DFT results

crystal; symmetry; case; experiment; method; remark; result
rhombohedral Hf2Zr2C3N; No. 160; under uniaxial strain of +3% in the [0001] direction; -; LDA; -; "density of states within about 0.2 eV of the Fermi level 0.175 states/eV per atom; energy relative to the unstrained cell 14.95 meV/atom; uniaxial stress, positive in tension 13.17 GPa"
orthorhombic tungsten manganese boride W2MnB2; No. 55; -; -; PBE; -; "lattice constant a 5.783 Å; lattice constant b 5.806 Å; lattice constant c 3.182 Å"
HfNbTi2Si4; Pmmm; -; -; RPBE; -; density of states within about 0.2 eV of the Fermi level 0.565 states/eV per atom
Cd2SeTe; Cm; -1% biaxial strain in the (001) plane; -; PBEsol; -; volume 30.8 Å³ per atom
L10 NiFe; P4/mmm; -0.8% uniaxial strain along [001]; -; PBEsol; -; mean transverse strain 0.291 %
hexagonal tantalum tungsten sulfide TaW3S8; No. 187; -; -; PBE; doubtful: it includes the strain energy of another functional's geometry; energy of formation -0.85 eV per atom
Cs2MnCuI6; P-3m1; -; -; PBE; -; "density of states within about 0.2 eV of the Fermi level 0.491 states/eV per atom; spin polarisation near the Fermi level 75.86 %; largest spin moment on one atom 4.113 μB"
delafossite copper indium oxide; No. 166; (0001) plane strained biaxially by -1%; unstrained CuInO2 (delafossite, R-3m): a = 3.292, c = 17.388 Å; PBEsol; -; "lattice constant a 3.277 Å; lattice constant c 17.42 Å; density 6.468 g/cm³; mean distance to the nearest neighbour 1.914 Å; shortest distance from In to its first shell of neighbours 2.177 Å; longest distance from In to its first shell of neighbours 2.177 Å"
Hf5NbN6; P-3m1; -; -; r2SCAN; -; volume 11.4 Å³ per atom
trigonal indium aluminum arsenide In3AlAs4; No. 156; in the unit cell of In3AlSb4; -; HSE06; -; theoretical band gap 0.00 eV
trigonal TaSi2CGe2; No. 156; (0001) plane strained biaxially by -1.5%; -; PBE; -; strain normal to the (0001) plane 0.798 %
rhombohedral intermetallic Ca3Ni2Ga7; No. 166; -; -; PBE; -; largest spin moment on one atom 0.000 μB
24R-SiC; R3m; -1.5% biaxial strain in the (0001) plane; unstrained SiC (cubic, F-43m): smallest direct gap = 6.0 eV (300 K); PBE; -; theoretical smallest direct gap 2.845 eV
orthorhombic GeSiO4; No. 65; under uniaxial strain of +1.2% in the [100] direction; -; PBEsol; without LO-TO splitting; top optical phonon 861 cm⁻¹
tetragonal intermetallic Ti2TaMoAl12; No. 123; -; -; r2SCAN; -; theoretical band gap 0.00 eV
LiMnVF6; P42nm; -0.75% biaxial strain in the (110) plane; -; r2SCAN; -; "density of states within about 0.4 eV of the Fermi level 0.263 states/eV per atom; spin polarisation near the Fermi level 100 %; largest spin moment on one atom 4.585 μB; energy relative to the unstrained cell -9.621 meV/atom; mean in-plane stress, positive in tension -1.594 GPa"
MoSSe; -; atomically thin sheet; -; HSEsol; -; theoretical smallest direct gap 2.257 eV
CaPbHf2O6; P4/mmm; -; -; PBE; doubtful; mean electron mass 0.48 electron masses
monoclinic Ga3AlP3As; No. 8; -; -; LDA; -; volume 20.4 Å³ per atom
tetragonal aluminum gallium phosphide AlGaP2; No. 115; (001) plane strained biaxially by -1%; -; PET-OMat-S (machine-learned potential); -; volume 20.6 Å³ per atom
orthorhombic K6SbPTe8; No. 38; -; -; PBE; -; theoretical smallest direct gap 0.323 eV
moschelite (mercurous iodide); -; -; formation enthalpy = -28.91 kcal/mol for Hg2I2 (298 K); SevenNet-0 (machine-learned potential); doubtful: it includes the strain energy of another functional's geometry; energy of formation -0.35 eV per atom
orthorhombic ZrTiN2Cl2; No. 25; -; -; LDA; doubtful; hole mass (harmonic mean over directions) 0.424 m_e
half-Heusler MnNiSb; F-43m; -; "ordered moment = 3.85 μB (for Mn, XMCD sum rules); MnNiSb (F-43m): plasma energy = 4.46 eV (film, 300 K, IR reflectance)"; PBE; -; "density of states within about 0.2 eV of the Fermi level 0.251 states/eV per atom; mean Fermi velocity 7.951 10⁵ m/s; spin polarisation near the Fermi level 94.46 %; largest spin moment on one atom 3.686 μB; Drude plasma energy (mean over directions) 5.018 eV; resistivity times mean free path, ρλ (mean over directions) 16.08 10⁻¹⁶ Ω m²"